Simulation summary

Formula, Space group, Case, Theory, Remark, Result, observed
Mo6SnS8, R-3, "neutral Sn-on-Mo antisite, 30-atom cell, from the pure elements", DFT (PBE), -, defect formation energy 2.96 eV, -
beta-tin nitride, "P6_3/m, No. 176", "(0001) slab, 3.4 Å thick film", r²SCAN+D3(BJ)+SOC, doubtful: it includes the strain energy of another functional's geometry, specific surface energy 1.11 J m⁻², -
trigonal SnCSi, "P3m1, No. 156", "(11-20) slab, 3.6 Å thick film", DFT (PBEsol), -, electron affinity χ 4.06 eV, -
orthorhombic MgPb, "Pmma, No. 51", "(001) slab, 5.3 Å thick film", DFT (PBEsol), -, density of states within about 0.2 eV of the Fermi energy 0.523 states/eV per atom, -
monoclinic HfTa4NbC6, "P2/m, No. 10", "boron on the carbon site (site 1 of 4), 1 of 12 replaced", DFT (PBEsol), -, unit cell dimension a 5.486 Å; lattice constant b 3.169 Å; lattice constant c 7.747 Å; average of the 6 shortest interatomic distances from the doping site 2.252 Å; change in average atomic volume 0.669 %, -
tetragonal Sr4As2O, "I4/mmm, No. 139", "(100) slab, 12.0 Å thick film", DFT (PBE), -, work function Φ 2.71 eV, -
Al2PAs, R3m, "(11-20) surface, 9.9 Å film", DFT (PBE), -, calculated smallest valence-to-conduction band gap at the same k-point 1.255 eV, -
orthorhombic HfSnS4, "Imma, No. 74", -, rev-vdW-DF2, -, direction-averaged hole mass mh (harmonic mean) 0.322 mₑ, -
trigonal Sn2S3Te, "P3m1, No. 156", "arsenic on the sulfur site (site 2 of 3), 1 of 12 replaced", PBEsol+D3, -, density of states within about 0.4 eV of the Fermi energy 0.302 states/eV per atom, -
rhombohedral Si2CGe, "R3m, No. 160", "neutral carbon-site vacancy (site 1 of 2), pure-element reservoirs, 32-atom supercell", PET-OMat-S (machine-learned potential), -, defect formation energy 1.42 eV, -
trigonal lead magnesium niobate, "P-3m1, No. 164", -, HSEsol, "doubtful: the step to a band edge, which was taken from another method's bands, may not hold here", calculated band-gap energy 3.80 eV, "Pb3MgNb2O9 (alloy, Pm-3m): band gap = 3.41 eV (spectroscopic ellipsometry)"
GaAl4Sb5, Imm2, "(010) surface, 10.9 Å film", rev-vdW-DF2, doubtful: it includes the strain energy of another functional's geometry, specific surface energy 0.67 J m⁻², -
monoclinic InAl3N4, "Cm, No. 8", "(010) slab, 6.4 Å thick film", DFT (PBEsol), -, specific surface energy 1.93 J m⁻², -
monoclinic In2Al2N3P, "Cm, No. 8", "(010) slab, 7.0 Å thick film", DFT (PBEsol), -, specific surface energy 1.03 J m⁻², -
orthorhombic Sc3AlN4, "Pmmm, No. 47", "sulfur on the nitrogen site (site 2 of 3), +0.75% (100) biaxial strain ({110} of the parent cubic lattice), 1 out of 16 replaced", DFT (PBEsol), -, unit cell dimension a 3.140 Å; lattice constant b 4.450 Å; lattice constant c 6.210 Å; average of the 6 shortest interatomic distances from the doping site 2.364 Å; change in average atomic volume 1.839 %, -
monoclinic Hf2TiMoC4, "C2/m, No. 12", "(010) slab, 6.3 Å thick film", r2SCAN meta-GGA, doubtful: it includes the strain energy of another functional's geometry, specific surface energy 3.28 J m⁻², -
tetragonal ZnAlInSe4, "I-4, No. 82", "neutral aluminum-on-indium antisite defect, pure-element reservoirs, 35-atom supercell", DFT (PBE), -, defect formation energy -0.76 eV, -
HfZrS4, P-3m1, "neutral Zr vacancy, 24-atom cell", SCAN, "doubtful: the moment doesn't fit the electron count, so bands are partly filled on this k-mesh", net magnetic moment of the simulation cell (spin only) 3.778 Bohr magnetons; largest local spin magnetic moment μ_spin 0.409 Bohr magnetons, -
tetragonal Hg2SSe, "P-4m2, No. 115", "neutral mercury-site vacancy, pure-element reservoirs, 32-atom supercell", SevenNet-0 (machine-learned potential), -, defect formation energy 1.25 eV, -
monoclinic PbGeSi4C4Sn2, "Cm, No. 8", -, DFT (PBE), doubtful: it includes the strain energy of another functional's geometry, ΔEf 0.42 eV/atom, -
CoPt2Ni3, -, "(100) slab, about 13 Å thick, orientation given in the ordered crystal's axes, with ruthenium in place of the outermost platinum", DFT (PBE), -, work function Φ 5.03 eV, -
monoclinic HfSSe, "P2/m, No. 10", -, HSE06@PBE, -, calculated band-gap energy 1.15 eV, -
tetragonal Sr2TiSnO6, "P4/mmm, No. 123", -, rSCAN, doubtful, average electron effective mass 1.96 mₑ, -
rhombohedral GaAlPSb, "R3m, No. 160", "neutral gallium-site vacancy, pure-element reservoirs, 28-atom supercell", DFT-LDA, -, defect formation energy 1.73 eV, -
PbCl2-type barium chloride, -, "(001) slab, 18.7 Å thick film", r2SCAN meta-GGA, -, ionization potential 6.91 eV, -
WSiGe, Pmmn, "(010) surface, 4.0 Å film", revPBE, -, work function Φ 4.40 eV, -
cubic BeCo2Si, "Fm-3m, No. 225", "(110) slab, 3.8 Å thick film", DFT-LDA, doubtful: it includes the strain energy of another functional's geometry, specific surface energy 2.92 J m⁻², -
orthorhombic ZnTa3Ga, "Cmmm, No. 65", -, PET-OMat-S (machine-learned potential), -, cell volume per atom 16.7 Å³ per atom, -
Mg2CdZnO4, P3m1, "(11-20) surface, 5.1 Å film", DFT (PBE), -, specific surface energy 0.98 J m⁻², -
orthorhombic ScNb2VB4, "Amm2, No. 38", "(010) slab, 8.3 Å thick film", MACE-MPA-0 (machine-learned potential), -, specific surface energy 2.73 J m⁻², -
cubic Co4AlGa3, "Im-3m, No. 229", -, r2SCAN meta-GGA, -, density of states within about 0.4 eV of the Fermi energy 0.465 states/eV per atom; VRH shear modulus G 97.67 GPa; E_Hill 252.4 GPa; highest Gamma-point phonon wavenumber of the calculated cell 356.9 cm⁻¹; CoGa–CoAl mixing energy (Pm-3m endmembers as reference) -1.154 meV per atom; Voigt-Reuss-Hill Poisson ratio ν_VRH 0.292, -
trigonal AlGa2As3, "P3m1, No. 156", "(11-20) slab, 6.0 Å thick film", r2SCAN meta-GGA, -, electron affinity χ 4.83 eV, -